Pd$_{2}$AuAgCu$_{2}$Sn$_{2}$ (Pm, #6) / WC / formation energy -0.17 eV/atom
Sc$_{2}$Ta$_{2}$AlGa$_{3}$Si$_{4}$ (C2, #5) / DFT (PBEsol) (remark: doubtful: it includes the strain energy of another functional's geometry) / formation energy -0.34 eV/atom
Pb$_{4}$SnSeTe$_{4}$ (R3m, #160) / PET-OMAD-S (machine-learned potential) / formation energy -0.38 eV/atom
AgCuSn (I4/mmm, #139) / PET-OMat-S (machine-learned potential) / formation energy 0.03 eV/atom
1H-CaAlSi / PET-MAD-S 1.6 (machine-learned potential) / formation energy -0.45 eV/atom
Cd3CoSe4 (Amm2) / PET-OMat-S (machine-learned potential) / formation energy -0.42 eV/atom
SnSe2O6 (P21/c) / MACE-MPA-0 (machine-learned potential) / formation energy -1.22 eV/atom
Ge$_{5}$SiN$_{8}$ (I$\bar{4}$, #82) / MACE-MPA-0 (machine-learned potential) / formation energy -0.19 eV/atom
Ga$_{5}$AsSb$_{4}$ (Cm, #8) / PET-OMat-S (machine-learned potential) / formation energy -0.17 eV/atom
Mg$_{3}$Br$_{5}$Cl, 2D sheet / PET-MAD-S 1.6 (machine-learned potential) / formation energy -1.88 eV/atom
YRe$_{2}$SiC (Cmcm, #63) / r2SCAN+rVV10 (remark: doubtful: it includes the strain energy of another functional's geometry) / formation energy -0.55 eV/atom
La$_{2}$AlRu$_{3}$ (R$\bar{3}$m, #166) / DFT (PBE) / formation energy -0.30 eV/atom
CdHg3SeTe3 (Cm) / SCAN (remark: doubtful: it includes the strain energy of another functional's geometry) / formation energy -0.25 eV/atom
RuPdNiSi$_{6}$ (I4mm, #107) / DFT (PBE) / formation energy -0.31 eV/atom
CsKTeCl6 (F-43m) / rSCAN (remark: doubtful: it includes the strain energy of another functional's geometry) / formation energy -1.46 eV/atom
CsInF$_{3}$ (Fm$\bar{3}$m, #225) / PBEsol+D3(BJ) / formation energy -2.66 eV/atom
KPb2 (Fd-3m) / DFT-LDA / formation energy -0.22 eV/atom
InGaPAs (R3m, #160) / DFT (PBE) (remark: doubtful: it includes the strain energy of another functional's geometry) / formation energy -0.25 eV/atom
Sr$_{2}$Pd$_{3}$AuGe$_{4}$ (C222, #21) / DFT (r2SCAN) / formation energy -0.68 eV/atom
Zn$_{4}$S$_{3}$Se (Pmm2, #25) / PET-OMat-S (machine-learned potential) / formation energy -0.79 eV/atom
MgCuCr$_{4}$Se$_{8}$ (F$\bar{4}$3m, #216) / PET-OMat-S (machine-learned potential) / formation energy -0.60 eV/atom
Na3BSeS2 (C2/c) / r2SCAN+D3(BJ) / formation energy -1.12 eV/atom
In$_{4}$PSb$_{2}$As (Pm, #6) / PET-OMat-S (machine-learned potential) / formation energy -0.15 eV/atom
rock-salt yttrium arsenide / DFT (PBEsol) / formation energy -1.59 eV/atom; vs observed: formation enthalpy = -1.68 eV/atom (298 K, thermochemical tables)
Janus PtSSe (P3m1, #156) / DFT (PBEsol) (remark: doubtful: it includes the strain energy of another functional's geometry) / formation energy -0.41 eV/atom
MnFeNi$_{2}$ (I$\bar{4}$m2, #119) / DFT (PBE) / formation energy 0.01 eV/atom
Cd$_{3}$S$_{2}$Se (Cm, #8) / SCAN (remark: doubtful: it includes the strain energy of another functional's geometry) / formation energy -0.74 eV/atom
Sc$_{3}$In$_{2}$GaN$_{6}$ (C2, #5) / PET-OMat-S+D3(BJ) (machine-learned potential) / formation energy -1.00 eV/atom
fergusonite YNbO4 (C2/c) / DFT (r2SCAN) / formation energy -3.47 eV/atom
WPt3 (I4/mmm) / DFT (PBE) / formation energy -0.25 eV/atom
WMoTe4 (Pmn21), sheet, 1 layer / PET-OMAD-S (machine-learned potential) (remark: doubtful: it includes the strain energy of another functional's geometry) / formation energy -0.14 eV/atom
Al2AsSb (Cm) / PET-OMat-S (machine-learned potential) / formation energy 0.01 eV/atom